DFT results

Calculations on Cs$_{2}$ZrBr$_{5}$I (space group I4mm) ((100) biaxial strain, ε = -0.8%) with HSE06 yield a calculated smallest direct gap of 3.356 eV.

With PBEsol, we obtain for La$_{2}$CuAsS$_{5}$ (space group Ima2) a calculated smallest direct gap of 1.283 eV.

Calculations on LiBO$_{2}$ (space group Cc) with evGW0@r2SCAN yield a calculated smallest direct gap of 8.554 eV. When LiBO2 (P21/c) is measured, the optical gap is 7.56 eV (vacuum-UV transmission cutoff).

Calculations on BaZrS$_{3}$ (space group R$\bar{3}$c) with LDA yield a calculated smallest direct gap of 0.844 eV. Measurements on BaZrS3 (Pnma) find a band gap of 1.92 eV (single crystal, 295 K, band-to-band photoluminescence).